GGA-PBE gives In2WO6 (space group P42/mnm) (-2% biaxial strain in the (001) plane) an out-of-plane strain ε⊥ for the (001) orientation of 1.465 %.

GGA-PBE gives MgSiN₂ (space group P3m1) a lowest zone-center optical phonon frequency (negative if imaginary) of 209.3 cm-1.

r²SCAN0+D4 gives mullite-type Bi₂Al₄O₉ a computed electronic band gap of 5.08 eV.

GGA-PBEsol predicts that SnPb₅ (space group I4̄m2) (at 1 GPa) has a lattice parameter a of 4.788 Å, a unit-cell parameter c of 20.39 Å, a crystal density of 8.205 g cm⁻³, a mean nearest-neighbor separation of 2.926 Å and an average of the 4 shortest interatomic distances from the Sn site of 2.901 Å.

rev-vdW-DF2 gives PbTiCSn (space group P3m1) a computed electronic band gap of 0.00 eV.

LDA predicts that ordered TaW₀.₅Mo₀.₅Se₄ (space group Pmm2) (biaxial ε∥ = +3.6%, (010) plane) has a volume per atom of 21.4 Å3/atom.

rigid-ion Morse (force field) predicts that ZrO₂ (space group Pnma) has a relative energy vs. the C2/m polymorph of 332.0 meV/atom.

LDA predicts that ScP (space group Fm3̄m) has a volume per atom of 17.7 Å3/atom. Measurements on ScP (Fm-3m) find a volume of 18.74 Å³/atom (diffraction).

GGA-PBEsol gives NbMoNi₄Al₂ (space group P4/mmm) ([001], [100] shear strain component = +3%) an electronic DOS in a window of about ±0.2 eV centered on the Fermi energy of 0.611 states/eV per atom, an energy relative to the unstrained structure of 3.687 meV/atom and a shear component of the stress tensor of 3.097 GPa.

r²SCAN predicts that LaNi₂VO₇ (space group Pmmn) has a maximum atom-resolved spin moment of 1.780 μ_B.

r²SCAN gives Ta₅WN₃ (space group Cm) (biaxial ε∥ = -1%, (100) plane) a lattice parameter a of 5.308 Å, a b-axis lattice constant of 9.018 Å, a unit-cell parameter c of 4.887 Å, a crystal density of 16.05 g cm⁻³, a mean nearest-neighbor separation of 2.118 Å and a shortest N–X distance (X in the first shell) of 2.084 Å.

HSE06@PBE predicts that ordered Mg₀.₅Cd₀.₅Se₀.₂₅Te₀.₇₅ (space group Fmm2) (+2.4% (001) biaxial strain, out-of-plane dimension fixed) has a computed electronic band gap of 1.99 eV.

GGA-PBEsol predicts that ordered In₀.₅Sc₀.₅N (space group P3m1) (biaxial ε∥ = +2%, (0001) plane) has a lattice parameter a of 3.606 Å, a unit-cell parameter c of 5.288 Å, a crystal density of 5.236 g cm⁻³, a mean nearest-neighbor separation of 2.121 Å, a shortest N–X distance (X in the first shell) of 2.099 Å and a longest center-to-vertex distance in the N coordination polyhedron of 2.189 Å.

LAK predicts that CaRuO₃ (space group Cmcm) has an electronic DOS in a window of about ±0.2 eV centered on the Fermi energy of 0.601 states/eV per atom.

PET-MAD-S 1.6 (machine-learned potential) predicts that Li₂InN (space group Cmcm) (remark: doubtful: it relaxed to a cell whose proportions differ from the given one's by over 8%) has a bulk elastic modulus of 64 GPa.

PET-OMat-S (machine-learned potential) predicts that ordered Cs₀.₂₅K₀.₇₅HgSb (space group P2/m) has a volume per atom of 38.0 Å3/atom.

r²SCAN predicts that InGeSbTe4 (space group I-4m2) has an electronic DOS in a window of about ±0.2 eV centered on the Fermi energy of 0.317 states/eV per atom.

PBE+D3 gives InGaAlP₃ (space group Imm2) (with the lattice vectors of InGaAlAs₃) a computed direct band gap of 0.625 eV.

GGA-PBEsol predicts that alpha-GeTe (biaxial ε∥ = -0.5%, (112̄0) plane) has an out-of-plane strain ε⊥ for the (112̄0) orientation of 0.221 %.

r²SCAN gives Y₂TaPO₈ (space group Cm) a computed electronic band gap of 3.20 eV.

GGA-PBEsol predicts that CoFe₂O₄ (space group Fd3̄m) (at 10 GPa) has a volume per atom of 9.0 Å3/atom.

WC predicts that KCuCl₃ (space group Pm3̄m) (with the lattice vectors of KCdCl₃) has a magnetic moment of 0.00 μ_B/atom.

PBEsol+D3 gives ordered In₀.₅GaAl₀.₅O₃ (space group R3) (R3 atomic arrangement with 46% mixed pairs) (remark: doubtful: it includes the strain energy of another functional's geometry) a total energy minus that of the R3 configuration in which 100% of pairs are unlike of 30.41 meV/atom.

GGA-PBE gives orthorhombic TiNiSi (+2% (001) biaxial strain, out-of-plane dimension fixed) an electronic DOS in a window of about ±0.4 eV centered on the Fermi energy of 0.607 states/eV per atom, an energy relative to the unstrained structure of 11.74 meV/atom and a mean in-plane normal stress in the tension-positive convention of 7.120 GPa.